Simulation summary

Task: estimate the PBEsol result for Mg5S4Te (I-4m2) (+2.25% biaxial strain in the (001) plane, other dimensions held).
Answer: strain energy per atom 8.419 meV/atom and mean in-plane stress σ_∥ (positive = tensile) 2.347 GPa

Task: estimate the MS-PBEl result for MgScTi2N (P4/mmm).
Answer: electronic DOS in a window of about ±0.2 eV centered on the Fermi energy 0.616 states/eV per atom

Task: estimate the Stillinger-Weber (force field) result for wurtzite ZnS (P63mc) (+2.25% shear strain between [1-100] and [0001]) (remark: without LO-TO splitting).
Answer: highest optical phonon frequency at Γ 474 cm-1
Measurements on unstrained ZnS (F-43m) find a highest zone-centre phonon of 277 cm⁻¹ (Raman scattering at room temperature).

Q: What does HSE06 give for CsAgPdO2 (C2/m)?
A: The computed minimum vertical band gap is 1.519 eV.